Computed values

compound & symmetry & case & experiment & theory & remark & result \\
\hline
InGaS2 & P4/mmm & - & - & DFT-PBE & - & electronic DOS in a window of about ±0.2 eV centered on the Fermi energy 0.390 states/eV per atom; isotropic shear modulus μ (Hill approximation) 23.62 GPa; aggregate Young's modulus Y (VRH) 62.85 GPa; elastic stiffness coefficient c$_{11}$ 92.84 GPa; elastic stiffness coefficient c$_{12}$ 49.76 GPa; elastic stiffness coefficient c$_{13}$ 40.72 GPa \\
hexagonal AlBe$_{2}$Hf$_{2}$Sb & P$\bar{6}$m2 & biaxially strained by -0.8% in the (0001) plane & - & rVV10 & - & electronic DOS in a window of about ±0.2 eV centered on the Fermi energy 0.143 states/eV per atom \\
B31 nickel monosilicide & - & biaxially strained by +1% in the (001) plane & - & DFT-PBEsol & - & electronic DOS in a window of about ±0.2 eV centered on the Fermi energy 0.274 states/eV per atom \\
hexagonal zirconium mononitride (ZrN) & P6$_{3}$/mmc & uniaxially strained by -3% along [1$\bar{1}$00] & - & RPBE & - & electronic DOS in a window of about ±0.2 eV centered on the Fermi energy 0.288 states/eV per atom; strain-induced change in total energy 14.88 meV/atom; axial stress under uniaxial loading (tensile positive) -12.77 GPa \\
trigonal O$_{3}$TiY & P3m1 & - & O3TiY (Pnma): ordered moment = 0.77 μB (powder, for Ti, low temperature, neutron diffraction) & DFT-PBE & - & electronic DOS in a window of about ±0.2 eV centered on the Fermi energy 0.393 states/eV per atom; spin polarization near the Fermi level 89.21 %; highest spin magnetic moment among all atomic sites 0.883 μ_B \\
cubic triiron silicide (Fe$_{3}$Si) & Pm$\bar{3}$m & - & Fe3Si (Fm-3m): ordered moment = 1.2 μB (for Fe) & DFT-PBE & - & electronic DOS in a window of about ±0.2 eV centered on the Fermi energy 0.740 states/eV per atom; mean Fermi velocity ⟨v$_{F}$⟩ 2.379 10⁵ m/s; spin polarization near the Fermi level -61.56 %; highest spin magnetic moment among all atomic sites 2.115 μ_B \\
hexagonal BNNiP & P$\bar{6}$m2 & lattice parameters set to FeBNP values & - & rev-vdW-DF2 & - & electronic DOS in a window of about ±0.2 eV centered on the Fermi energy 0.709 states/eV per atom; mean Fermi velocity ⟨v$_{F}$⟩ 2.582 10⁵ m/s; highest spin magnetic moment among all atomic sites 0.000 μ_B \\
Cr2SbP2 & P63/mmc & - & - & LDA (VWN) & - & electronic DOS in a window of about ±0.2 eV centered on the Fermi energy 1.015 states/eV per atom \\
rock-salt scandium antimonide & Fm$\bar{3}$m & - & - & RPBE & - & electronic DOS in a window of about ±0.2 eV centered on the Fermi energy 0.178 states/eV per atom; mean Fermi velocity ⟨v$_{F}$⟩ 6.354 10⁵ m/s \\
MgZrBi2 & R-3m & - & - & DFT-PBE & - & electronic DOS in a window of about ±0.2 eV centered on the Fermi energy 0.471 states/eV per atom; mean Fermi velocity ⟨v$_{F}$⟩ 4.752 10⁵ m/s \\
hexagonal AgCo & P$\bar{6}$m2 & - & - & DFT (LDA) & - & electronic DOS in a window of about ±0.2 eV centered on the Fermi energy 1.370 states/eV per atom; mean Fermi velocity ⟨v$_{F}$⟩ 2.681 10⁵ m/s; spin polarization near the Fermi level -76.66 %; highest spin magnetic moment among all atomic sites 1.752 μ_B \\
AlB2-type NbB2 & P6/mmm & +1% uniaxial strain along [1-100] & - & DFT-PBEsol & - & electronic DOS in a window of about ±0.2 eV centered on the Fermi energy 0.328 states/eV per atom; mean Fermi velocity ⟨v$_{F}$⟩ 8.264 10⁵ m/s; strain-induced change in total energy 1.588 meV/atom; axial stress under uniaxial loading (tensile positive) 5.246 GPa \\
TaNb3C4 & Pmmm & -1.5% uniaxial strain along [001] & - & DFT-r2SCAN & - & electronic DOS in a window of about ±0.2 eV centered on the Fermi energy 0.335 states/eV per atom; axial stress under uniaxial loading (tensile positive) -7.310 GPa \\
ZnAl & Cmmm & - & - & PBE+SOC & - & electronic DOS in a window of about ±0.2 eV centered on the Fermi energy 0.368 states/eV per atom; mean Fermi velocity ⟨v$_{F}$⟩ 13.43 10⁵ m/s \\
ZrReS$_{4}$ & P$\bar{6}$m2, #187 & -1% (0001) biaxial strain & - & PBE+D3(BJ) & - & electronic DOS in a window of about ±0.2 eV centered on the Fermi energy 0.613 states/eV per atom; strain-induced change in total energy 3.123 meV/atom; mean biaxial stress (tension positive) -2.372 GPa \\
trigonal CdSeSn$_{2}$Te$_{2}$ & P3m1 & - & - & DFT-PBE & doubtful & electronic DOS in a window of about ±0.2 eV centered on the Fermi energy 0.063 states/eV per atom \\